Calculated properties

Calculations on ScGaAl2N4 in P-42m (+1.2% biaxial strain in the (001) plane) with PBEsol (remark: without LO-TO splitting) yield a highest zone-center phonon frequency of 692 cm⁻¹.
In experiments on FeS2 (Pnnm), the highest zone-centre phonon is 455 cm⁻¹ (Raman scattering). With PBEsol, we obtain for marcasite FeS2 in Pnnm, no. 58 (remark: without LO-TO splitting) a highest zone-center phonon frequency of 484 cm⁻¹.
Calculations on TiMo2 in I4/mmm, no. 139 with r2SCAN (remark: without LO-TO splitting) yield a highest zone-center phonon frequency of 274 cm⁻¹.
With PBEsol, we obtain for CaSn2Sb2 in P-3m1, no. 164 (remark: without LO-TO splitting) a highest zone-center phonon frequency of 123 cm⁻¹.
Calculations on L11 PtCu (+3% (0001) biaxial strain) with PBE (remark: without LO-TO splitting) yield a highest zone-center phonon frequency of 239 cm⁻¹.
Calculations on Li2AgAl in F-43m, no. 216 with optB88-vdW (remark: without LO-TO splitting) yield a highest zone-center phonon frequency of 386 cm⁻¹.
With LDA, we obtain for KSnP in P63mc (remark: without LO-TO splitting) a highest zone-center phonon frequency of 316 cm⁻¹.
Calculations on HfNbN in P3m1, no. 156 with MACE-MPA-0 (machine-learned potential) (remark: without LO-TO splitting) yield a highest zone-center phonon frequency of 532 cm⁻¹.
With PET-OMAD-S (machine-learned potential), we obtain for TiTaVAl5 in P4/mmm (remark: without LO-TO splitting) a highest zone-center phonon frequency of 344 cm⁻¹.
Measurements on PdO (P42/mmc) find a highest zone-centre phonon of 651 cm⁻¹ (B1g, highest of Raman-active modes only, Raman scattering). With PBE, we obtain for tetragonal PdO in P42/mmc (remark: without LO-TO splitting) a highest zone-center phonon frequency of 561 cm⁻¹.
With PBEsol, we obtain for Zr2MoN in P63/mmc, no. 194 (remark: without LO-TO splitting) a highest zone-center phonon frequency of 509 cm⁻¹.
With r2SCAN, we obtain for MoAg in Pmma, no. 51 (remark: without LO-TO splitting) a highest zone-center phonon frequency of 204 cm⁻¹.
Calculations on Na2O in Fm-3m with LDA (remark: without LO-TO splitting) yield a highest zone-center phonon frequency of 310 cm⁻¹.
Calculations on CsCl-type LiHg with PBEsol (remark: without LO-TO splitting) yield a highest zone-center phonon frequency of 275 cm⁻¹.
With PET-OMat-S (machine-learned potential), we obtain for Al3PAs2 in I-4m2 (remark: without LO-TO splitting) a highest zone-center phonon frequency of 418 cm⁻¹.
With AM05, we obtain for MgGeN2 in P3m1, no. 156 (remark: without LO-TO splitting) a highest zone-center phonon frequency of 803 cm⁻¹.
With PET-OMat-S+D3(BJ) (machine-learned potential), we obtain for TiCoBi in F-43m, no. 216 (remark: without LO-TO splitting) a highest zone-center phonon frequency of 246 cm⁻¹.
Measurements on unstrained ZnTe (zinc blende, F-43m) find a highest zone-centre phonon of 177 cm⁻¹ (single crystal, 300 K, off-resonance Raman). Calculations on zinc-blende ZnTe (-0.8% (001) biaxial strain) with PBE+D3(BJ) (remark: without LO-TO splitting) yield a highest zone-center phonon frequency of 200 cm⁻¹.
With PBEsol, we obtain for ordered Sc0.5Al0.5N in P3m1, no. 156 (+1.6% (0001) biaxial strain) (remark: without LO-TO splitting) a highest zone-center phonon frequency of 642 cm⁻¹.
Calculations on rock-salt ZrN with MACE-MPA-0 (machine-learned potential) (remark: without LO-TO splitting) yield a highest zone-center phonon frequency of 413 cm⁻¹.
Calculations on SiTiN2 in R-3m, no. 166 with PBEsol (remark: without LO-TO splitting) yield a highest zone-center phonon frequency of 761 cm⁻¹.
With PBE, we obtain for 3R-AgRhO2 (remark: without LO-TO splitting) a highest zone-center phonon frequency of 580 cm⁻¹.
With spline MEAM (force field), we obtain for alpha-Ti (remark: without LO-TO splitting) a highest zone-center phonon frequency of 226 cm⁻¹.
With PBEsol, we obtain for TiS2 in I41/amd, no. 141 (remark: without LO-TO splitting) a highest zone-center phonon frequency of 320 cm⁻¹.
With LDA, we obtain for B2NP in Cm (remark: without LO-TO splitting) a highest zone-center phonon frequency of 1096 cm⁻¹.
Calculations on rock-salt TaC in Fm-3m, no. 225 (pressure: 12 GPa) with CHGNet 0.3.0 (machine-learned potential) (remark: without LO-TO splitting) yield a highest zone-center phonon frequency of 259 cm⁻¹.
With PBEsol, we obtain for B2PSb in R3m, no. 160 ((0001) in-plane biaxial strain of +3%, no out-of-plane cell relaxation) (remark: without LO-TO splitting) a highest zone-center phonon frequency of 733 cm⁻¹.
In the lab, ZnSe (F-43m) shows a highest zone-centre phonon of 207 cm⁻¹ (zincblende, Raman scattering). Calculations on zinc-blende ZnSe in F-43m with PET-OMat-S+D3(BJ) (machine-learned potential) (remark: without LO-TO splitting) yield a highest zone-center phonon frequency of 209 cm⁻¹.
With EAM (force field), we obtain for Zr2Ag in I4/mmm, no. 139 ((001) in-plane biaxial strain of +1.5%, no out-of-plane cell relaxation) (remark: doubtful: it relaxed to a cell whose proportions differ from the given one's by over 8%; without LO-TO splitting) a highest zone-center phonon frequency of 168 cm⁻¹.
Experimentally, NaCl (Fm-3m) has a highest zone-centre phonon of 164 cm⁻¹ (film, far-infrared transmission). With SevenNet-0+D3(BJ) (machine-learned potential), we obtain for rock-salt NaCl ((001) in-plane biaxial strain of +1.5%, no out-of-plane cell relaxation) (remark: without LO-TO splitting) a highest zone-center phonon frequency of 173 cm⁻¹.
Calculations on BeCdZnTe3 in P3m1, no. 156 with PBEsol (remark: without LO-TO splitting) yield a highest zone-center phonon frequency of 464 cm⁻¹.
With PBEsol, we obtain for fluorite-type SrCl2 (remark: without LO-TO splitting) a highest zone-center phonon frequency of 181 cm⁻¹.